DFT results

According to AM05, InCuY in P-62m, hexagonal (remark: doubtful: it includes the strain energy of another functional's geometry) has a formation enthalpy of -0.45 eV/atom. At the r2SCAN level, Co4RuHf in F-43m, cubic shows a cell volume per atom of 12.7 Å³ per atom. At the HSE06 level, a Sc-on-Al substitution (site 1 of 2) in Al2Zn3Se6 in R3, rhombohedral (site fraction 1/8) shows a computed widest band gap in the vicinity of the Fermi level of 2.810 eV and a computed HOMO-LUMO gap of 2.810 eV. At the PET-OMat-S (machine-learned potential) level, a neutral Cu-on-Sn antisite (next to 2 Au, 2 Cu and 8 Pd) in Pd6AuCu2Sn3 in Pmmm (24-atom cell, from the pure elements) shows a defect formation enthalpy ΔHf of 0.60 eV. According to PBEsol, a (110) slab of AlAgPdHf in F-43m, cubic (film 6.8 angstroms in thickness) has a surface energy of 1.61 J/m2. According to HSE12s, the (100) surface of Ba2Sr8Mg in C2/m (8.3 Å film) has a workfunction of 2.43 eV. According to HSE12s, a (010) slab of Nb11Hf in Cmmm, orthorhombic (film 20.9 angstroms in thickness) has a computed band-gap energy of 0.00 eV. According to r2SCAN+SOC, the (010) surface of CsNa2F3 in Immm (4.6 Å film) has a valence band maximum below the vacuum level of 6.68 eV. According to PET-OMat-S+D3(BJ) (machine-learned potential), a Si-on-Al substitution (next to 3 As and 1 P) in Al3In3PAs5 in Pm, monoclinic (site fraction 1/6) has a substitution energy of 1.44 eV. At the PBEsol level, a (110) slab of Ni3Co4 in Immm, orthorhombic (film 10.0 angstroms in thickness) shows a net spin moment of 1.25 Bohr magnetons per atom. At the r2SCAN+SOC level, the (100) surface of LaAuGaAl2 in Imm2 (8.6 Å film) shows a surface energy of 1.24 J/m2. According to r2SCAN+D3(BJ), CuSbSeTe in C2/m, monoclinic has an average electron effective mass of 0.14 m_0. At the HISS level, Ba8Au2AgP in P2/m shows an electronic DOS in a window of about ±0.4 eV centered on the Fermi energy of 0.666 states/eV per atom. According to r2SCAN, a neutral Pt-on-Sb antisite (site 2 of 3) in Sr2PtNi3Sb4 in P-4m2 (30-atom cell) has an average nearest-neighbor outward relaxation at the defect site of -0.013 angstrom and a displacement d_max of the most displaced host atom of 0.116 angstrom. According to r2SCAN, the neutral Mg vacancy in ordered SrMg0.5Zn0.5Bi2 in C2, monoclinic (supercell size: 32 atoms) has an average nearest-neighbor outward relaxation at the defect site of -0.090 angstrom and a displacement d_max of the most displaced host atom of 0.218 angstrom. At the LAK level, ZrFeAs2 in P4/nmm, tetragonal shows an electronic DOS in a window of about ±0.4 eV centered on the Fermi energy of 0.451 states/eV per atom. According to PET-OMat-S (machine-learned potential), CaF2-type CoSi2 has a Voigt–Reuss–Hill shear modulus of 79.52 GPa, an aggregate Young's modulus Y (VRH) of 207.7 GPa, a C11 of 253.9 GPa, a C12 of 140.2 GPa, a C44 of 99.59 GPa and a ν_VRH of 0.306. As measured, it has a Young's modulus of 160 GPa, a C11 of 225 GPa (single crystal, 298 K, ultrasonic), a C12 of 138 GPa (single crystal, 298 K, ultrasonic) and a C44 of 84 GPa (single crystal, 298 K, ultrasonic). At the r2SCAN level, TiSiO4 in P21/c, monoclinic shows a formation enthalpy of -3.03 eV/atom. According to BLYP, a (10-11) slab of Sn6V6La in P6/mmm, hexagonal (film 4.2 angstroms in thickness) (remark: doubtful: it includes the strain energy of another functional's geometry) has a surface energy of 0.72 J/m2. At the HSE06 level, a (11-20)-oriented slab of Cu2CeLiP2 (t ≈ 8 Å, outermost Ce atoms replaced with Lu) shows a valence band maximum below the vacuum level of 4.16 eV. At the HSE06+D3(BJ) level, an Al-on-S substitution (site 2 of 3) in TiS3 in P21/m, monoclinic (site fraction 1/24) (remark: doubtful: a hybrid seldom loses a moment, so this one has probably kept a false state from its start) shows a computed widest band gap in the vicinity of the Fermi level of 0.393 eV, a computed HOMO-LUMO gap of 0.000 eV, a total spin moment ms of the cell of 0.000 μB and a highest spin magnetic moment among all atomic sites of 0.000 μB. Experimentally, undoped TiS3 (P21/m) has a band gap of 0.9 eV (77 K, photocurrent spectroscopy). According to PBEsol, a neutral Cu antisite on the Au site in Cu4Au2Pt in I4/mmm, tetragonal (supercell size: 28 atoms, reference: pure elements) has a defect formation enthalpy ΔHf of 0.32 eV. According to r2SCAN+SOC, a (11-20) slab of Cu2ScCaGe2 in P-3m1, trigonal (film 6.3 angstroms in thickness) has an electronic DOS in a window of about ±0.2 eV centered on the Fermi energy of 0.662 states/eV per atom. At the PBEsol level, Te substituting for S (next to 2 Ca and 4 Ge) in Ca3GeS4 in Pmm2 (1 in 16) shows a substitution energy of 0.95 eV. According to PET-OMAD-S (machine-learned potential), PdBa2PH in P21/m, monoclinic (remark: without LO-TO splitting) has an ω_max(Γ) of 1345 1/cm. At the HSE06 level, a (100) slab of TaCs3O4 in I-42m, tetragonal (film 9.2 angstroms in thickness) shows a surface energy of 0.31 J/m2. At the PBEsol level, Hf6C3N2O in C2/m shows a lowest zone-center optical phonon frequency (negative if imaginary) of 111.8 1/cm. According to HSE06, a Hf-on-Zr substitution (site 3 of 3) in WTaZr3C5 in R3m, rhombohedral (site fraction 1/12) has an electronic DOS in a window of about ±0.4 eV centered on the Fermi energy of 0.166 states/eV per atom. According to r2SCAN+SOC, the (100) surface of PdPtGe in P4/nmm (7.7 Å film) has a surface energy of 1.36 J/m2. According to HSE06, the neutral Ag vacancy in AgPdSr2 in P21/m, monoclinic (supercell size: 32 atoms, reference: pure elements) (remark: doubtful: it includes the strain energy of another functional's geometry) has a defect formation enthalpy ΔHf of 0.52 eV. According to HSE06, a (010)-oriented slab of Sr5Si4 (t ≈ 7 Å, outermost Sr atoms replaced with Ca) has a computed band-gap energy of 0.00 eV. According to HSEsol, a (001) slab of Ti5C4O in Immm, orthorhombic (film 15.2 angstroms in thickness) (remark: doubtful: it includes the strain energy of another functional's geometry) has a surface energy of 3.87 J/m2.